Compound  Symmetry  Case  Method  Remark  Result  expt.
IrV₃Zr₂  R3̄m  Mo atom occupying a vanadium lattice site, on 1 of 12 sublattice sites  PET-OMat-S (machine-learned potential)  -  substitution energy 0.10 eV  -
Al₂CaRh₂(100) surface  P4/mbm  film thickness 7.4 Å  r2SCAN meta-GGA  -  density of states within about 0.2 eV of the Fermi level 0.429 states/eV per atom  -
CuIr(100) surface  C2/m  film thickness 4.3 Å  r2SCAN+SOC  -  work function 5.22 eV  -
YZrAs  I4/mmm  (100) surface, 8.1 Å film  r2SCAN meta-GGA  -  mean distance to the nearest neighbour 2.899 Å; distance between the film's outermost nuclei 6.483 Å; shortest distance between two atoms 2.841 Å  -
Ni₃RuSi₄  R3  -  HSE06 hybrid DFT  -  density of states within about 0.4 eV of the Fermi level 0.215 states/eV per atom  -
Al₂OTi₆  -  (0001)-oriented slab, about 9 Å thick, orientation given in the ordered crystal's axes, with hafnium in place of the outermost titanium  r2SCAN meta-GGA  -  work function 4.32 eV  -
AlAs₄BGa₂  P4̄2m  neutral B antisite on the As site, 64-site supercell, all Δμ = 0 relative to the elemental phases  r2SCAN meta-GGA  -  defect formation energy 2.79 eV  -
Ag₂Cr₂MnS₆  C2/m  -  r2SCAN meta-GGA  -  energy of formation -0.76 eV per atom  -
Ti3O4  I4/mmm  N substituting for O (4-fold site), 1 in 20  HSE06 hybrid DFT  -  substitution energy 2.05 eV  -
NaAg2Cl3  I4/mmm  (100) surface, 5.8 Å film  MS1  doubtful: it includes the strain energy of another functional's geometry  surface energy 0.32 J/m²  -
HfIr₄TiZn₂  P4/mmm  neutral vacancy on the Zn sublattice (site 1 of 2), 32-atom supercell  TM  -  density of states within about 0.4 eV of the Fermi level 0.258 states/eV per atom  -
Co₈RhS₈  I4/mmm  Mn atom occupying a Co lattice site, on 1 of 16 sublattice sites  DFT-LDA  doubtful: it includes the strain energy of another functional's geometry  substitution energy 1.12 eV  -
La₃PSe₂(001) surface  Immm  film thickness 19.2 Å  HSEsol  -  density of states within about 0.2 eV of the Fermi level 0.365 states/eV per atom  -
Al₈AsP₇  Pm  neutral interstitial As, 32-atom supercell  r2SCAN meta-GGA  -  largest shift of a host atom 0.834 Å  -
CoErIn₅  P4/mmm  Mn atom occupying a Co lattice site, on 1 of 4 sublattice sites  DFT (PBEsol)  -  lattice constant a 4.531 Å; lattice constant c 7.375 Å; mean distance from the doped site to its 8 nearest neighbours 2.722 Å; change in volume per atom 1.199 %  -
MgPbS₂  R3̄m  -  DFT (PBEsol)  -  calculated band gap 0.72 eV  -
BiPd₂Te₃  P3̄m1  Mo atom occupying a Bi lattice site, on 1 of 6 sublattice sites  r2SCAN meta-GGA  -  substitution energy 2.97 eV  -
SnTe₁₀Zr  Amm2  -  rev-vdW-DF2  doubtful: the cell and its end members may not have kept one structure  energy of mixing from ZrTe5 and SnTe5 in the Cmcm structure 16.18 meV/atom  -
MoTa₂W₄(010) surface  Cm  film thickness 4.5 Å  DFT (PBEsol)  -  surface energy 3.26 J/m²  -
CSe₅Y₆(010) surface  C2/m  film thickness 17.8 Å  r2SCAN meta-GGA  -  density of states within about 0.2 eV of the Fermi level 0.537 states/eV per atom  -
As₄BrKO₆  P6/mmm  neutral interstitial K, 36-atom supercell  r2SCAN meta-GGA  -  largest shift of a host atom 1.339 Å  -
C₂Nb₂Zr  -  (100)-oriented slab, about 10 Å thick, orientation given in the ordered crystal's axes, with germanium in place of the outermost carbon  v2-sregTM  -  calculated band gap 0.00 eV  -
Cu2ZnI4  I-42m  (101) surface, 5.3 Å film  r2SCAN meta-GGA  -  calculated band gap 2.83 eV  Cu2ZnI4 (I-42m): band gap 3.1 eV (film, optical absorption)
Ag₃Au₄Sn₂(100) surface  C2/m  film thickness 4.4 Å  HSE06 hybrid DFT  -  work function 3.99 eV  -
AgPt₂Sc  I4/mmm  neutral Ag antisite on the Pt site, 32-site supercell, all Δμ = 0 relative to the elemental phases  HSE06 hybrid DFT  doubtful: it includes the strain energy of another functional's geometry  defect formation energy 1.20 eV  -
NiAuSn3  P21/c  (001) surface, 8.4 Å film  r2SCAN meta-GGA  -  surface energy 0.47 J/m²  -
Au₆RhZr₂(001) surface  C2/m  film thickness 12.5 Å  vdW-DF2  -  density of states within about 0.2 eV of the Fermi level 0.562 states/eV per atom  -
Ru₆TaTi  P4/mmm  -  r2SCAN meta-GGA  -  lattice constant a 3.836 Å; lattice constant c 7.773 Å  -
CuNiSi₂Y  I4̄m2  neutral Cu antisite on the Ni site, 25-atom supercell  r2SCAN meta-GGA  -  mean outward shift of the defect site's first shell of neighbours 0.063 Å; largest shift of a host atom 0.063 Å  -
CdMgO₆Sn₂  R3  -  PBEsol+D3  doubtful: it includes the strain energy of another functional's geometry  energy of formation -1.92 eV per atom  -
Al₂C₂Hf₃V  P3m1  -  vdW-DF-cx  -  density of states within about 0.4 eV of the Fermi level 0.446 states/eV per atom  -
AlB₄Mg  P6/mmm  Tl atom occupying an Al lattice site, on 1 of 4 sublattice sites  r2SCAN meta-GGA  -  density of states within about 0.4 eV of the Fermi level 0.129 states/eV per atom  -